Calculated properties

Calculations on Hg3Bi2S2Cl8 (C2/m, #12) with r2SCAN0 yield a calculated band gap of 4.98 eV. When Hg3Bi2S2Cl8 (C2/m) is measured, the band gap is 3.26 eV (optical measurement).
Calculations on Ca10Ge16B6O51 (Pba2) with HSE06+D3 yield a lattice constant a of 15.009 Å, a lattice constant b of 26.188 Å and a lattice constant c of 4.692 Å.
Calculations on Cs3Bi2I6Cl3 (P-3m1) with vdW-DF2 yield a volume of 46.2 Å³/atom.
With revPBE+D3, we obtain for Bi2I4O13 (P212121) a volume of 16.0 Å³/atom. Measurements on Bi2I4O13 (P212121) find a volume of 15.62 Å³/atom (163 K, diffraction).